First-principles data

[PBE+U] YFeTeO6 (P-31c): net magnetic moment = 0.56 μB per atom
[revPBE] Ni2Ge (P63/mmc), on the lattice of Ni2Si: net magnetic moment = 0.00 μB per atom
[DFT-PBEsol] MnCo2NiAl4 (Pmmm), Pmmm order: net magnetic moment = 0.11 μB per atom
[PBE+U] tetragonal FeRb3F5 (P4/mbm): net magnetic moment = 0.44 μB per atom
[DFT (LDA)] GdCl3 (P63/m), +1% uniaxial strain along [0001]: net magnetic moment = 1.75 μB per atom [lab value: unstrained GdCl3 (P63/m): saturation moment per atom 1.75 μB]
[PBE+D3(BJ)] V4SSe7 (P3m1): net magnetic moment = 0.27 μB per atom
[PBE+U] trigonal NiAgCaF6 (P-31c): net magnetic moment = 0.11 μB per atom
[DFT-PBEsol] hexagonal TiCo6SiGe5 (P6mm), +0.75% uniaxial strain along [0001]: net magnetic moment = 0.03 μB per atom
[SCAN] FeGa2Te4 (P-42m), +2% biaxial strain in the (001) plane: net magnetic moment = 0.00 μB per atom
[SCAN] monoclinic NiPS3 (C2/m): net magnetic moment = 0.00 μB per atom
[PBE+U] Li2Cr4O7 (C2/c): net magnetic moment = 0.00 μB per atom
[DFT-PBEsol] tetragonal Co2SmGe2 (I4/mmm): net magnetic moment = 1.17 μB per atom
[optB88-vdW] corundum V2O3 (R-3c) (remark: not the ground state): net magnetic moment = 0.00 μB per atom
[DFT-PBE] D03 Fe3Si: net magnetic moment = 1.25 μB per atom [lab value: saturation moment per atom 1.2 μB (saturation magnetization)]
[DFT (LDA)] VAu4 (I4/m), +2.4% biaxial strain in the (110) plane, other dimensions held: net magnetic moment = 0.38 μB per atom [lab value: unstrained VAu4 (I4/m): saturation moment per atom 0.2013 μB (pulsed-field magnetization)]
[DFT (LDA)] orthorhombic NiFe4 (Fmmm): net magnetic moment = 1.87 μB per atom [lab value: Fe0.8Ni0.2 (alloy): saturation moment per atom 2.22 μB]
[DFT-PBE] tetragonal Al5NiCo4 (P4/m), -3.6% biaxial strain in the (001) plane: net magnetic moment = 0.00 μB per atom
[DFT-PBE] hexagonal MoReSe4 (P-6m2): net magnetic moment = 0.05 μB per atom
[DFT (LDA)] orthorhombic Cr4CN3 (Cmmm): net magnetic moment = 0.61 μB per atom
[DFT-r2SCAN] H2FeO2, ultrathin sheet, +1% biaxial strain in its plane: net magnetic moment = 0.80 μB per atom
[DFT-r2SCAN] Y2Mn2S7 (Fd-3m), spins ferromagnetic: net magnetic moment = 0.55 μB per atom
[rev-vdW-DF2] monoclinic CrLiO2 (C2/m): net magnetic moment = 0.00 μB per atom
[DFT-r2SCAN] orthorhombic VZrO4 (Pnna): net magnetic moment = 0.17 μB per atom
[DFT-PBE] Ni5In2As (Pbam): net magnetic moment = 0.00 μB per atom